PbGeSi14 (P-42m) | GFN1-xTB (tight binding) | elastic constant C44: 48.05 GPa | Poisson's ratio (Hill average): 0.284 | longitudinal speed of sound in a polycrystal: 6.519 km/s | transverse speed of sound in a polycrystal: 3.581 km/s | elastic Debye temperature: 417.1 K
CrTiCa2O6 (P4/mmm) | PET-OMat-S (machine-learned potential) | elastic constant C44: 94.31 GPa | Poisson's ratio (Hill average): 0.323 | longitudinal speed of sound in a polycrystal: 8.118 km/s | transverse speed of sound in a polycrystal: 4.152 km/s | elastic Debye temperature: 615.4 K
GaAl3As3Bi (R3m) | LDA | elastic constant C44: 31.78 GPa | Poisson's ratio (Hill average): 0.268 | longitudinal speed of sound in a polycrystal: 4.719 km/s | transverse speed of sound in a polycrystal: 2.656 km/s | elastic Debye temperature: 303.8 K
TiMg2GeO6 (R3) | MACE-MPA-0 (machine-learned potential) | elastic constant C44: 69.94 GPa | Poisson's ratio (Hill average): 0.278 | longitudinal speed of sound in a polycrystal: 7.932 km/s | transverse speed of sound in a polycrystal: 4.401 km/s | elastic Debye temperature: 669.5 K
AlRhLi2 (F-43m) | PBEsol | elastic constant C44: 59.04 GPa | Drude plasma energy (mean over directions): 6.499 eV | resistivity times mean free path, ρλ (mean over directions): 9.623 10⁻¹⁶ Ω m² | Poisson's ratio (Hill average): 0.302 | longitudinal speed of sound in a polycrystal: 5.549 km/s | transverse speed of sound in a polycrystal: 2.955 km/s
wurtzite SiGe | SevenNet-l3i5 (machine-learned potential) | elastic constant C44: 34.24 GPa | Poisson's ratio (Hill average): 0.273 | Vickers hardness (empirical estimate): 5.816 GPa | longitudinal speed of sound in a polycrystal: 5.686 km/s | transverse speed of sound in a polycrystal: 3.178 km/s | elastic Debye temperature: 376.3 K
Mn3Ni3BiP2 (P-6) | SevenNet-l3i5 (machine-learned potential) | elastic constant C44: 32.31 GPa
1T-vanadium(II) chloride | PBE+D3(BJ) (remark: not the ground state) | elastic constant C44: 7.95 GPa | largest spin moment on one atom: 2.633 μB | Poisson's ratio (Hill average): 0.265
CuAu-type GaInAs2 | PBEsol (remark: doubtful) | elastic constant C44: 41.89 GPa | Poisson's ratio (Hill average): 0.289 | Vickers hardness (empirical estimate): 4.561 GPa | longitudinal speed of sound in a polycrystal: 4.315 km/s | transverse speed of sound in a polycrystal: 2.351 km/s | elastic Debye temperature: 265.6 K
AlGaInN3 (P3m1) | PET-OMat-S (machine-learned potential) | elastic constant C44: 104.7 GPa | Poisson's ratio (Hill average): 0.241 | longitudinal speed of sound in a polycrystal: 7.245 km/s | transverse speed of sound in a polycrystal: 4.234 km/s | elastic Debye temperature: 640.6 K
PbTlBr3 (Pm-3m) | PBEsol | elastic constant C44: 1.57 GPa | Poisson's ratio (Hill average): 0.365
AlInP2 (P3m1) | PET-OMAD-S (machine-learned potential) | elastic constant C44: 29.23 GPa | Poisson's ratio (Hill average): 0.296 | Vickers hardness (empirical estimate): 5.195 GPa | longitudinal speed of sound in a polycrystal: 5.664 km/s | transverse speed of sound in a polycrystal: 3.048 km/s | elastic Debye temperature: 357.1 K
palladium (Pd) | r2SCAN | elastic constant C44: 64.80 GPa | Poisson's ratio (Hill average): 0.395 | longitudinal speed of sound in a polycrystal: 4.554 km/s | transverse speed of sound in a polycrystal: 1.895 km/s | elastic Debye temperature: 259.1 K; vs experimental value: C44 71.6 GPa (fcc), Poisson's ratio 0.39 (fcc), longitudinal speed of sound 4.64 km/s (cubic, 0 K), transverse speed of sound 1932 m/s (polycrystal, 293 K), Debye temperature 274 K (compiled low-temperature limit)
GaIn2P2As (P3m1) | MACE-MPA-0 (machine-learned potential) | elastic constant C44: 23.76 GPa | Poisson's ratio (Hill average): 0.311 | Vickers hardness (empirical estimate): 4.100 GPa | longitudinal speed of sound in a polycrystal: 4.595 km/s | transverse speed of sound in a polycrystal: 2.406 km/s | elastic Debye temperature: 271.4 K
Pd3Co3FeMn (R-3m) | PET-OMat-S (machine-learned potential) | elastic constant C44: 61.39 GPa
GaIn5SbAs5 (P3m1) | MACE-MPA-0 (machine-learned potential) | elastic constant C44: 18.12 GPa | Poisson's ratio (Hill average): 0.318 | Vickers hardness (empirical estimate): 3.177 GPa | longitudinal speed of sound in a polycrystal: 3.852 km/s | transverse speed of sound in a polycrystal: 1.991 km/s | elastic Debye temperature: 214.2 K
Hf2MoN3 (I4/mmm) | MACE-MPA-0 (machine-learned potential) | elastic constant C44: 71.98 GPa | Poisson's ratio (Hill average): 0.340 | longitudinal speed of sound in a polycrystal: 6.141 km/s | transverse speed of sound in a polycrystal: 3.023 km/s | elastic Debye temperature: 450.0 K
InBP2 (P-4m2) | PET-OMat-S (machine-learned potential) | elastic constant C44: 67.73 GPa | Poisson's ratio (Hill average): 0.282 | Vickers hardness (empirical estimate): 7.149 GPa | longitudinal speed of sound in a polycrystal: 6.011 km/s | transverse speed of sound in a polycrystal: 3.312 km/s | elastic Debye temperature: 419.0 K
Fe2PtNi (I4/mmm) | EAM (force field) | elastic constant C44: 88.70 GPa | Poisson's ratio (Hill average): 0.380
Al4YN5 (R-3m) | PET-OMat-S (machine-learned potential) | elastic constant C44: 141.7 GPa | Poisson's ratio (Hill average): 0.226 | longitudinal speed of sound in a polycrystal: 9.279 km/s | transverse speed of sound in a polycrystal: 5.519 km/s | elastic Debye temperature: 855.0 K
Ni5PdGeSi5 (Pmm2) | MACE-MPA-0 (machine-learned potential) (remark: doubtful) | elastic constant C44: 80.56 GPa | Poisson's ratio (Hill average): 0.338
LuScO3 (P3m1) | PBEsol | elastic constant C44: 93.80 GPa | Poisson's ratio (Hill average): 0.394 | longitudinal speed of sound in a polycrystal: 5.385 km/s | transverse speed of sound in a polycrystal: 2.255 km/s | elastic Debye temperature: 335.9 K
Sc2In2YN5 (R3m) | PET-OMat-S (machine-learned potential) | elastic constant C44: 91.70 GPa | Poisson's ratio (Hill average): 0.244 | longitudinal speed of sound in a polycrystal: 7.037 km/s | transverse speed of sound in a polycrystal: 4.096 km/s | elastic Debye temperature: 579.1 K
L12 Mg3In (Pm-3m) | PBE | elastic constant C44: 19.23 GPa | Poisson's ratio (Hill average): 0.295 | longitudinal speed of sound in a polycrystal: 4.343 km/s | transverse speed of sound in a polycrystal: 2.343 km/s | elastic Debye temperature: 274.9 K
MgHg4S5 (I-4m2) | PBEsol | elastic constant C44: 24.35 GPa | Poisson's ratio (Hill average): 0.376 | longitudinal speed of sound in a polycrystal: 3.501 km/s | transverse speed of sound in a polycrystal: 1.559 km/s | elastic Debye temperature: 179.4 K
TiNbB2 (P4/mmm) | PET-MAD-S 1.6 (machine-learned potential) | elastic constant C44: 105.2 GPa | Poisson's ratio (Hill average): 0.226 | longitudinal speed of sound in a polycrystal: 8.031 km/s | transverse speed of sound in a polycrystal: 4.778 km/s | elastic Debye temperature: 687.5 K
Zn2HgSeTe2 (I-4m2), on the lattice of Cd2HgSeTe2 | PBEsol+D3 | elastic constant C44: 21.41 GPa | Poisson's ratio (Hill average): 0.238 | longitudinal speed of sound in a polycrystal: 2.898 km/s | transverse speed of sound in a polycrystal: 1.699 km/s | elastic Debye temperature: 176.9 K
In2NAs (P-4m2) | PET-MAD-S 1.6 (machine-learned potential) | elastic constant C44: 37.92 GPa | Poisson's ratio (Hill average): 0.332 | Vickers hardness (empirical estimate): 4.948 GPa | longitudinal speed of sound in a polycrystal: 4.578 km/s | transverse speed of sound in a polycrystal: 2.297 km/s | elastic Debye temperature: 276.7 K
Hg6SeS2Te3 (P31m) | Stillinger-Weber (force field) | elastic constant C44: 15.64 GPa | Poisson's ratio (Hill average): 0.352 | longitudinal speed of sound in a polycrystal: 2.961 km/s | transverse speed of sound in a polycrystal: 1.416 km/s | elastic Debye temperature: 153.2 K
rutile (titanium dioxide) | PET-OMat-S (machine-learned potential) | elastic constant C44: 116.4 GPa | Poisson's ratio (Hill average): 0.276 | longitudinal speed of sound in a polycrystal: 9.297 km/s | transverse speed of sound in a polycrystal: 5.172 km/s | elastic Debye temperature: 778.2 K; vs experimental value: C44 123.8 GPa (single crystal, 300 K), Poisson's ratio 0.28 (296 K, purity 99.6%, sample density 4.01 g/cm3), longitudinal speed of sound 9.15 km/s (rutile, polycrystal), transverse speed of sound 5.04 km/s (rutile, isotropic polycrystalline average), Debye temperature 726 K (rutile)
HgCd5S5Se (P3m1) | PET-OMAD-S (machine-learned potential) | elastic constant C44: 13.35 GPa | Poisson's ratio (Hill average): 0.377 | longitudinal speed of sound in a polycrystal: 3.797 km/s | transverse speed of sound in a polycrystal: 1.685 km/s | elastic Debye temperature: 192.7 K
V3ZrC4 (R-3m) | PET-MAD-S 1.6 (machine-learned potential) | elastic constant C44: 196.2 GPa | Poisson's ratio (Hill average): 0.212 | longitudinal speed of sound in a polycrystal: 8.725 km/s | transverse speed of sound in a polycrystal: 5.272 km/s | elastic Debye temperature: 806.5 K